Computed values

According to TASK, BaSrPb2Se4 in P2/m has a hole mass (harmonic mean over directions) of 0.408 m_e.
According to PBEsol, a 2D form of ZrS₂ has a mean in-plane Young's modulus of the sheet of 75.77 N/m.
According to SevenNet-l3i5 (machine-learned potential), SnIrF₆ in R3̄ has a bulk modulus of 13 GPa.
According to EAM (force field), WTa3Co7Cu in P3m1 has a shear modulus (Hill average) of 65.61 GPa, a Young's modulus (Hill average) of 177.0 GPa, an elastic constant C11 of 293.6 GPa, an elastic constant C12 of 146.3 GPa, an elastic constant C13 of 143.3 GPa and an elastic constant C33 of 306.1 GPa.
At the rVV10 level, C2H3N in P21/c (at 1.5 GPa) shows a mean electron mass of 1.76 m_e.
According to GAM, AgTlMnTe₂ in F222 has a largest spin moment on one atom of 4.165 μB.
According to PBEsol, Ca₂GeO₄ in I4/mmm (under an applied pressure of 16 GPa) has a volume of 11 Å³/atom. When Ca2GeO4 (Pnma) at ambient pressure is measured, the volume is 14.46 Å³/atom (295 K, diffraction).
At the LAK level, WTiSiC₃ in P3m1 shows an energy of formation of 0.1 eV/atom.
According to PBEsol, ordered BeGe₀.₅Si₀.₅As₂ in Ama2 has a volume of 19 Å³/atom.
At the PBEsol level, Zr5Ni4Al in P4/m (-1.6% uniaxial strain along [110]) shows a density of states within about 0.2 eV of the Fermi level of 0.717 states/eV per atom, an energy relative to the unstrained cell of 1.654 meV/atom and a uniaxial stress, positive in tension of -1.819 GPa.
At the r2SCAN level, Zr2ScFe2Cu in I4mm (+2.4% biaxial strain in the (110) plane) shows a density of states within about 0.4 eV of the Fermi level of 0.599 states/eV per atom, an energy relative to the unstrained cell of 14.33 meV/atom and a mean in-plane stress, positive in tension of 5.906 GPa.
At the r2SCAN level, CuScSe₂ in P3m1 shows a hole mass (harmonic mean over directions) of 0.398 m_e, a shear modulus (Hill average) of 31.75 GPa, a Young's modulus (Hill average) of 83.50 GPa, an elastic constant C11 of 127.2 GPa and an elastic constant C12 of 53.14 GPa.
According to MACE-MPA-0 (machine-learned potential), Na₂AlFeO₄ in P2/m has a shear modulus (Hill average) of 73.64 GPa, a Young's modulus (Hill average) of 182.9 GPa, a highest zone-centre vibration of the computed cell of 533.9 cm⁻¹, a Poisson's ratio (Hill average) of 0.242, a longitudinal speed of sound in a polycrystal of 7.525 km/s and a transverse speed of sound in a polycrystal of 4.391 km/s.
According to HSE12, Cu₂CdSiS₂Te₂ in C2 has a calculated smallest direct gap of 1.943 eV and a median energy of the optical transitions of 5.598 eV.
According to PET-OMat-S (machine-learned potential), ordered Sr₀.₅Ca₀.₅AuIn in P3̄m1 has a shear modulus (Hill average) of 19.84 GPa, a Young's modulus (Hill average) of 51.65 GPa, an elastic constant C11 of 96.71 GPa, an elastic constant C12 of 52.48 GPa, an elastic constant C13 of 25.84 GPa and an elastic constant C33 of 41.23 GPa.
According to HSE06, Ba2ZrSnO6 in P4/mmm has a calculated smallest direct gap of 5.361 eV. Measurements on BaZr0.5Sn0.5O3 (alloy, Pm-3m) find a band gap of 4.2 eV (UV-vis diffuse reflectance at room temperature).